When a neutral oxygen interstitial in Ca$_{2}$Au$_{3}$Ga$_{4}$Al in P$\bar{4}$m2, no. 115 (30-atom cell, from the pure elements) is calculated with r2SCAN+rVV10 (remark: doubtful: it includes the strain energy of another functional's geometry), the formation enthalpy is -3.4 eV.
When the (100) surface of Ta2WB2 in P4/mbm (12.1 Å film) is calculated with r²SCAN, the ⟨d$_{NN}$⟩ is 2.181 Å, the extent of the slab's atomic coordinates along the surface normal is 10.97 Å and the smallest interatomic separation is 1.806 Å.
We ran GGA-PBEsol on a sulfur substitutional on oxygen in La$_{5}$Sn$_{3}$O in Fmmm, no. 69 (1 in 4) and found that its electronic DOS in a window of about ±0.4 eV centered on the Fermi energy is 0.868 states/eV per atom.
We ran r²SCAN on a neutral hydrogen interstitial in NbVCu$_{2}$Ge$_{4}$ in P4mm, no. 99 (32-atom cell, from the pure elements) and found that its formation enthalpy is 0.9 eV.
We ran HSE on Ti$_{4}$N$_{5}$ (100) in I4/m, no. 87 (13.2 Å film) and found that its electronic DOS in a window of about ±0.2 eV centered on the Fermi energy is 0.168 states/eV per atom.
We ran PBEsol+DMFT on a zirconium substitutional on niobium in Nb$_{2}$MoCo in Fm$\bar{3}$m, no. 225 (1 in 16) and found that its maximum long-time d-shell magnetic moment in the paramagnetic phase is 0.641 Bohr magnetons and its largest unscreened (instantaneous) d-shell local moment is 1.732 Bohr magnetons.
We ran PET-OMat-S (machine-learned potential) on a neutral Mn vacancy in HfMnPd6 in P4/mmm (32-atom cell, from the pure elements) and found that its formation enthalpy is 2.1 eV.
When a neutral ruthenium vacancy (4-fold site) in V$_{2}$Ru$_{3}$In in P4/mmm, no. 123 (24-atom cell) is calculated with vdW-DF3-opt1, the electronic DOS in a window of about ±0.4 eV centered on the Fermi energy is 0.870 states/eV per atom.
We ran sX-LDA on CaAl$_{2}$Te$_{4}$ (100) in I422, no. 97 (8.0 Å film) and found that its electron affinity (EA) is 3.9 eV.
We ran HISS on Ru$_{5}$Rh (10$\bar{1}$0) in R32, no. 155 (6.7 Å film) (remark: doubtful: it includes the strain energy of another functional's geometry) and found that its specific surface energy is 3.7 J/m².
We ran GGA-PBEsol on CaNi$_{4}$O$_{8}$ in R$\bar{3}$m, no. 166 and found that its electronic DOS in a window of about ±0.4 eV centered on the Fermi energy is 0.614 states/eV per atom, its spin polarisation in the vicinity of the Fermi level is 32.28 % and its maximum local spin moment is 1.235 Bohr magnetons.
When the (001) surface of VMo2 in C2/m (13.1 Å film) is calculated with GGA-PBEsol, the electronic DOS in a window of about ±0.2 eV centered on the Fermi energy is 0.699 states/eV per atom.
We ran HSE on a cesium substitutional on barium in BaAg$_{3}$In$_{4}$ in P4/mmm, no. 123 (1 in 4) and found that its ΔE$_{sub}$ is 1.8 eV.
Experiment gives GaS (P63/mmc) a work function of 5.8 eV (ultraviolet photoemission in ultrahigh vacuum). We ran r²SCAN on the (010) surface of GaS in Pnnm (9.3 Å film) and found that its work function Φ is 4.8 eV.
We ran r²SCAN on Au$_{4}$Ag$_{3}$Cd$_{2}$ in C2/m, no. 12 and found that its bulk modulus B is 117 GPa.
When Hf$_{4}$PtS$_{10}$ in C2/m, no. 12 is calculated with r2SCAN+D3(BJ), the cell volume per atom is 22 Å3/atom.
We ran HISS on YIrGe (010) in Pnma, no. 62 (4.3 Å film) and found that its calculated E$_{g}$ is 0.0 eV.
When MnCu$_{2}$Ga (110) in Fm$\bar{3}$m, no. 225 (4.1 Å film) is calculated with GGA-PBEsol, the electronic DOS in a window of about ±0.2 eV centered on the Fermi energy is 0.531 states/eV per atom, the spin polarisation in the vicinity of the Fermi level is -16.13 % and the maximum local spin moment is 3.902 Bohr magnetons.
We ran r²SCAN on the (10-11) surface of CoPt2Cu2 in R-3m (6.9 Å film) and found that its electronic DOS in a window of about ±0.2 eV centered on the Fermi energy is 0.668 states/eV per atom, its spin polarisation in the vicinity of the Fermi level is -39.57 % and its maximum local spin moment is 2.193 Bohr magnetons.
When a tin substitutional on vanadium in VW$_{2}$ in I4/mmm, no. 139 (1 in 9) is calculated with MACE-MPA-0 (machine-learned potential), the ΔE$_{sub}$ is 2.1 eV.
We ran N12 on a neutral titanium vacancy in Ti$_{2}$MoCu in Fm$\bar{3}$m, no. 225 (32-atom cell, from the pure elements) (remark: doubtful: it includes the strain energy of another functional's geometry) and found that its formation enthalpy is 3.1 eV.
When HfMoO4 in I41/amd is calculated with HSE, the calculated largest eigenvalue gap in the neighborhood of the Fermi level is 3.061 eV, the calculated electronic gap between occupied and empty levels is 3.061 eV and the maximum local spin moment is 1.456 Bohr magnetons.
We ran GGA-PBEsol on CsRb$_{3}$Sc$_{4}$S$_{8}$ in R3m, no. 160 and found that its elastic-constant Debye temperature T$_{D}$ is 329.2 K.
We ran vdW-DF on ScMnPt$_{2}$ (100) in I4/mmm, no. 139 (6.1 Å film) and found that its work function Φ is 3.7 eV.